Task: estimate the HSE06 result for orthorhombic MoO₂Cl₂ (space group #26).
Answer: theoretical band gap Eg 3.23 eV

Q: What does HSE06 give for a film, in (101) orientation, of Pd₄Si (thickness ≈ 9 Å)?
A: The theoretical band gap Eg is 0.00 eV.

Task: estimate the HSE06 result for Hf4Mn2Fe3Co3 (space group P-1).
Answer: theoretical band gap Eg 0.00 eV

Q: What does HSE06 give for monoclinic Ba₄ZnCdAs₂Sb₂ (space group #8)?
A: The theoretical band gap Eg is 0.76 eV.

Task: estimate the HSE06 result for a tetragonal SrNi₄In₂(101) slab (space group #140) (8.3 Å thick film).
Answer: theoretical band gap Eg 0.00 eV

Task: estimate the r²SCAN result for monoclinic InGaS₂ (space group #15).
Answer: theoretical band gap Eg 0.89 eV

Q: What does HSE06 give for an orthorhombic SrCa₂Ir(001) slab (space group #63) (13.8 Å thick film)?
A: The theoretical band gap Eg is 0.00 eV.

Q: What does SOGGA give for LaRhGa (space group P63/mmc)?
A: The theoretical band gap Eg is 0.00 eV.

Task: estimate the HSE06 result for a tetragonal HfZr₂Zn₃(110) slab (space group #123) (9.3 Å thick film).
Answer: theoretical band gap Eg 0.00 eV

Q: What does HSE06 give for a hexagonal TiNb₂N₃(112̄0) slab (space group #187) (4.4 Å thick film)?
A: The theoretical band gap Eg is 0.00 eV.

Q: What does HSE06 give for the (100) surface of BaAuZn2Si (space group I4mm) (6.6 Å film)?
A: The theoretical band gap Eg is 0.00 eV.

Q: What does HSE06 give for Ca4As2BrI (space group R-3m)?
A: The theoretical band gap Eg is 2.30 eV.

Task: estimate the HSE06 result for a (110) film of ZrTiCu (about 9 Å thick, with Li for the outermost Cu).
Answer: theoretical band gap Eg 0.00 eV

Task: estimate the HSEsol result for an orthorhombic MgPd₂As(001) slab (space group #62) (14.0 Å thick film).
Answer: theoretical band gap Eg 0.00 eV

Task: estimate the HISS result for an orthorhombic Ag₂SnTe₃(100) slab (space group #36) (20.2 Å thick film).
Answer: theoretical band gap Eg 1.23 eV
In the lab, bulk Ag2SnTe3 (phase not stated) shows a band gap of 0.08 eV (thermal gap, transport).

Task: estimate the SG4 result for the (001) surface of Bi2Te2Se (space group P21/m) (11.9 Å film).
Answer: theoretical band gap Eg 0.24 eV
In experiments on bulk Bi2Te2Se (kawazulite, rhombohedral tetradymite-type, R-3m), the band gap is 0.3 eV (single crystal, 295 K, infrared reflectance with Kramers-Kronig analysis).